LuPO4 (space group I41/a) by HSE → calculated minimum direct band gap 7.873 eV; vs observed: LuPO4 (I41/amd): band gap = 8.3 eV
monoclinic AgHgInTe₃ (space group Cm) by HSE → calculated minimum direct band gap 0.402 eV
rhombohedral Na₃TaSeTe₃ (space group R3m) by revM11 → calculated minimum direct band gap 5.696 eV
orthorhombic InS (space group Pnnm), +0.5% uniaxial deformation along [001] by r²SCAN50 → calculated minimum direct band gap 4.965 eV; vs observed: unstrained InS (orthorhombic, Pnnm): smallest direct gap = 2.58 eV (single crystal, 10 K, optical absorption)
monoclinic NiPS₃ (space group C2/m), +2% uniaxial deformation along [100] by HSEsol → calculated minimum direct band gap 2.823 eV, maximum local spin moment 1.481 μ_B; vs observed: unstrained NiPS3 (C2/m): band gap = 1.6 eV, ordered moment = 1.05 μB (for Ni, by neutron diffraction)
monoclinic C₁₂H₈AgN₅Se₃ (space group C2) by HSE06+D3(BJ) → calculated minimum direct band gap 1.321 eV, hole effective mass mh* harmonically averaged over directions 0.710 m_0
orthorhombic Pb₄SnSe₂Te₃ (space group Imm2) by GGA-PBEsol → calculated minimum direct band gap 0.185 eV
tetragonal RbMgP (space group P4/nmm) by DD-r²SCANH → calculated minimum direct band gap 2.865 eV
cubic Sc₃InN₄ (space group Pm3̄m), +2% biaxial strain parallel to (001), zero out-of-plane strain by PBE0 → calculated minimum direct band gap 2.506 eV
Ga2AlB2P5 (space group R3m), -1% uniaxial strain along [0001] by HSE → calculated minimum direct band gap 1.609 eV
rhombohedral NaBrI₆ (space group R3̄m) by WC → calculated minimum direct band gap 0.957 eV
Pb2CdSeO6 (space group Fm-3m) by BEEF-vdW → calculated minimum direct band gap 0.191 eV
tetragonal Y₂HfN₂S₂ (space group I4/mmm), lattice parameters set to La₂HfN₂S₂ values by HSE → calculated minimum direct band gap 1.885 eV
tetragonal MgHg₂ZnTe₄ (space group P4̄m2), +0.5% uniaxial deformation along [001] by HSE → calculated minimum direct band gap 1.115 eV, hole effective mass mh* harmonically averaged over directions 0.189 m_0, total energy per atom referenced to zero strain 0.073 meV per atom, uniaxial stress (tension positive) 0.143 GPa
trigonal Li₃AcBi₂ (space group P3̄m1) by HSE → calculated minimum direct band gap 1.173 eV, hole effective mass mh* harmonically averaged over directions 0.206 m_0
Li2MgCl2Br2 (space group Cmmm) by HSE → calculated minimum direct band gap 6.305 eV